First-principles data

1. wurtzite ZnO [P63mc], (10-10) surface, 11.2 Å film: PBE VBM depth below vacuum 5.77 eV; vs experiment: ionisation energy = 7.82 eV ((10-10) face)
2. monoclinic ScGaY$_{2}$N$_{4}$ [Pm]: r2SCAN+D3(BJ) (remark: doubtful) hole effective mass (harmonic mean over directions) 1.429 m_e
3. rhombohedral In$_{4}$AlP$_{3}$As$_{2}$ [R3m]: r2SCAN hole effective mass (harmonic mean over directions) 0.170 m_e
4. trigonal HfSeTe [P3m1], 2D sheet, 5 layers: PBE (remark: doubtful: it includes the strain energy of another functional's geometry) cleavage energy -0.06 J/m^2
5. CsSrBr3 [Pnma], (100) surface, 12.6 Å film: PBE+D4 (remark: doubtful: it includes the strain energy of another functional's geometry) E$_{surf}$ 0.28 J/m^2
6. LaScBi2Al4O12 [P-42m]: LDA hole effective mass (harmonic mean over directions) 2.491 m_e
7. orthorhombic Cd$_{3}$SeTe$_{2}$ [Imm2], (010) facet, 20.2 Å film: LAK VBM depth below vacuum 5.58 eV
8. orthorhombic WP$_{2}$ (tungsten diphosphide) [Cmc2$_{1}$], (010) facet, 22.3 Å film: AM05 (remark: doubtful: it includes the strain energy of another functional's geometry) E$_{surf}$ 1.62 J/m^2